DFT results

Sr2EuSnS4 [P2/m]; r2SCAN; mean atomic volume: 26.6 A^3/atom
Fe<sub>3</sub>RuSi<sub>4</sub> [R3]; r2SCAN; mean atomic volume: 11.6 A^3/atom
BaI<sub>2</sub> (barium iodide) [Fm-3m]; PBE; mean atomic volume: 48.4 A^3/atom [expt.: BaI2 (Pnma): volume = 42.18 Å³/atom (diffraction)]
Sr2ZrTiO6 [I4/m]; r2SCANh; mean atomic volume: 12.8 A^3/atom
Y<sub>2</sub>SnTe<sub>3</sub> [P-4m2]; HSEsol; mean atomic volume: 27.5 A^3/atom
Fe<sub>2</sub>P<sub>2</sub>O<sub>7</sub> (ferrous pyrophosphate) [P-1]; r2SCAN+U; mean atomic volume: 11.2 A^3/atom [expt.: volume = 11.12 Å³/atom (diffraction)]
KSiBO4 [C2]; r2SCAN; mean atomic volume: 12.0 A^3/atom
ZrBr (zirconium monobromide) [P3m1]; r2SCAN+rVV10; mean atomic volume: 24.6 A^3/atom [expt.: ZrBr (R-3m): volume = 24.86 Å³/atom (diffraction)]
Sr<sub>2</sub>OsH<sub>6</sub> [Fm-3m]; PBE; mean atomic volume: 12.4 A^3/atom
Ba<sub>2</sub>Al<sub>6</sub>S<sub>11</sub> [P1]; r2SCAN; mean atomic volume: 23.6 A^3/atom
CrO<sub>3</sub> (chromium trioxide) [C2/m]; r2SCAN+rVV10; mean atomic volume: 11.9 A^3/atom [expt.: CrO3 (Ama2): volume = 14.71 Å³/atom (diffraction)]
Heusler Mn<sub>2</sub>VAl [Fm-3m]; PBEsol; mean atomic volume: 11.8 A^3/atom